Formula	Symmetry	lab value	Functional	ΔEf [eV per atom]
CsHgInSe3	#15	-	r2SCAN+rVV10	-0.8
Ag2MgSnSe4	#7	-	DFT-r2SCAN	-0.6
Li5Sr2Mg2O2F9	#11	-	DFT-r2SCAN	-3.4
FeBe3B2	#44	-	DFT-r2SCAN	-0.1
Ba9Cd4Sb8Te	Pmc21	-	r2SCAN+rVV10	-1.1
lead monoselenide (PbSe)	#141	PbSe (Fm-3m): formation enthalpy = -99.2 kJ/mol (give or take 0.031, by oxide-melt solution calorimetry)	r2SCAN+rVV10	-0.6
Zr4Pd2N	Fd-3m	-	DFT-r2SCAN	-1.0
Sn6SbAs7	#148	-	DFT-r2SCAN	0.0
Ca4GaSe3	#63	-	DFT-r2SCAN	-1.9
BaMn2OTe2	#59	-	r2SCAN+rVV10	-1.6
Te2SO7	#31	-	r2SCAN+D4	-1.3
Nb2Zn3Al3	#47	-	DFT-PBEsol	-0.3
Sm2Hg2W3O12(SO4)	#1	-	r2SCAN+rVV10	-2.3
SrSc4Si5O17	#11	-	r2SCAN0	-3.5
NbSI3	#33	-	r2SCAN+D4	-0.6
nickel diphosphide (NiP2)	#58	NiP2 (C2/c): formation enthalpy = -129 kJ/mol (powder, thermochemical tables)	DFT-r2SCAN	-0.4
Sc3Ni2AuSiSb2	#156	-	DFT-r2SCAN	-0.9
LiBeP	#160	-	DFT-r2SCAN	-0.6
NaAl4Mo3Re4O27	#26	-	DFT-r2SCAN	-2.2
LaIrO3	#62	-	DFT-r2SCAN	-2.2
lead niobate (PbNb2O6)	#162	-	DFT-r2SCAN	-2.6
AgCu2TaTe4	#111	-	r2SCAN+rVV10	-0.3
SrMn2O3	Immm	-	r2SCAN+U	-2.3
Ho3Ni2TaO9	#14	-	r2SCAN+U	-3.1
Ti7N6	#148	-	DFT-r2SCAN	-1.9
Sc3Nb7Al2	#123	-	DFT-r2SCAN	-0.1
Ti2NbB6	#12	-	DFT-r2SCAN	-1.0
LiGa2PS2	Cmc21	-	r2SCANh	-1.0
wurtzite AlN	P63mc	formation enthalpy = -75.6 kcal/mol (single crystal, 298.15 K, oxygen combustion calorimetry)	DFT-HSE06	-1.5
YRh4Cd	#216	-	DFT-r2SCAN	-0.5
Li3Cu2O4	#12	-	DFT-r2SCAN	-1.4
Mo8O15N	P-1	-	DFT-r2SCAN	-2.0